Task: estimate the PET-MAD-S 1.6+D3(BJ) (machine-learned potential) result for a 2D form of SrSbSe₂F (space group No. 129) (1L).
Answer: formation enthalpy -1.88 eV per atom

Q: What does MACE-MPA-0 (machine-learned potential) give for the (11-20) surface of LaYO3 (space group P-3m1) (7.5 Å film)?
A: The specific surface energy is 1.08 J/m^2.

Q: What does HSE give for a N atom occupying an O lattice site (site 3 of 5) in Ti₃SrBa₂O₉ (space group No. 38) (dopant: N, 11.1%)?
A: The theoretical HOMO-LUMO gap is 1.642 eV, the net μ_spin per cell is 1 μ_B and the maximum spin magnetic moment on a single atom is 0.554 μ_B.

Task: estimate the GGA-PBE result for Zn₂MgO₃ (0 1 0) (space group No. 44) (thickness t = 14.7 Å).
Answer: specific surface energy 0.90 J/m^2

Q: What does r²SCAN give for Al₂CS (space group No. 160)?
A: The formation enthalpy is -0.62 eV per atom.

Q: What does GGA-PBEsol give for ordered In₀.₅Ga₀.₅AlO₃ (space group No. 8)?
A: The direction-averaged hole mass mh (harmonic mean) is 3.485 m₀ and the E_mix (ref. GaAlO₃ and InAlO₃, both C2/m) is 21.17 meV per atom.

In experiments on Ti (phase not stated), the mean surface energy is 1.69 J/m² (at the melting point).
Q: What does MEAM (force field) give for face-centered cubic titanium (1 1 0) (thickness t = 5.7 Å)?
A: The specific surface energy is 2.25 J/m^2.

Q: What does GGA-PBEsol give for an O atom occupying a N lattice site (site 2 of 8) in GeSi₂N₄ (space group No. 6) (site fraction 1/16)?
A: The substitutional energy is -0.10 eV.

Experiment gives NbSe2 (P63/mmc) a work function of 5.9 eV.
Q: What does PBE+D3(BJ) give for a 2D form of NbSe₂ (niobium diselenide) (space group No. 194) (5-layer slab)?
A: The electron work function is 5.59 eV.

Q: What does rev-vdW-DF2 give for a 2D form of Sn₂HfS₅Se (space group No. 8) (1L)?
A: The formation enthalpy is -0.76 eV per atom.

Task: estimate the r²SCAN result for a P atom occupying a S lattice site in bulk Janus 2H-MoSSe (biaxial ε∥ = +1.5% on (0001), doping level 1/8) (remark: doubtful: it includes the strain energy of another functional's geometry).
Answer: substitutional energy 1.73 eV

Q: What does PET-MAD-S 1.6 (machine-learned potential) give for Ga4AlN5 (space group I-4)?
A: The average volume per atom is 11.2 Å^3/atom.

Q: What does DFT-LDA give for BiPd₃SbSe₂ (space group No. 12)?
A: The density of states within about 0.4 eV of the Fermi energy is 0.346 states/eV per atom.

Q: What does PET-MAD-S 1.6+D3(BJ) (machine-learned potential) give for MoAsF (space group No. 160)?
A: The C11 is 128.8 GPa, the C12 is 48.47 GPa, the C13 is 17.41 GPa, the C33 is 44.27 GPa and the C44 is -0.36 GPa.

Task: estimate the PW91 result for the (111) surface of C (space group Fd-3m) (10.3 Å film, hydrogen-capped).
Answer: EA 0.88 eV

When SnS (Pnma) is measured, the ionisation energy is 4.71 eV (single crystal, 300 K, XPS).
Task: estimate the GGA-PBEsol result for orthorhombic tin monosulfide (0 1 0) (space group No. 62) (thickness t = 8.1 Å).
Answer: ionization potential (IP) 5.12 eV

Task: estimate the DFT-LDA result for N substituting for O (site 1 of 3) in Ta2O5 (space group Cmmm) (20% N).
Answer: net μ_spin per cell 1 μ_B and maximum spin magnetic moment on a single atom 0.764 μ_B

Task: estimate the MACE-MPA-0 (machine-learned potential) result for SnTiPbBaO₆ (space group No. 6).
Answer: average volume per atom 13.9 Å^3/atom

Task: estimate the GGA-PBEsol result for a neutral H interstitial defect in ZnBeSe₂ (space group No. 160) (28 atoms per supercell, pure elements as reference).
Answer: ΔEf 1.96 eV

Task: estimate the PET-OMat-S (machine-learned potential) result for Ga₃AsSb₂ (space group No. 156).
Answer: average volume per atom 27.9 Å^3/atom

Task: estimate the TPSS result for Cd₃SSe₂ (0 0 1) (space group No. 71) (thickness t = 5.9 Å) (remark: doubtful: it includes the strain energy of another functional's geometry).
Answer: specific surface energy 0.55 J/m^2

Task: estimate the WC result for neutral Co on the Ni site in NiCo₂Fe₃ (space group No. 123) (simulation box of 24 atoms).
Answer: density of states within about 0.4 eV of the Fermi energy 0.993 states/eV per atom, spin polarisation in the vicinity of the Fermi level -67.19 %, net μ_spin per cell 50.09 μ_B and maximum spin magnetic moment on a single atom 2.735 μ_B

Task: estimate the GGA-PBEsol result for a neutral Al vacancy defect in Al₂Ta₃Zr₃C₄ (space group No. 164) (simulation box of 36 atoms).
Answer: density of states within about 0.4 eV of the Fermi energy 0.431 states/eV per atom

Task: estimate the r²SCAN result for Pd₂ThSi₂ (1 0 0) (space group No. 139) (thickness t = 10.4 Å).
Answer: specific surface energy 1.75 J/m^2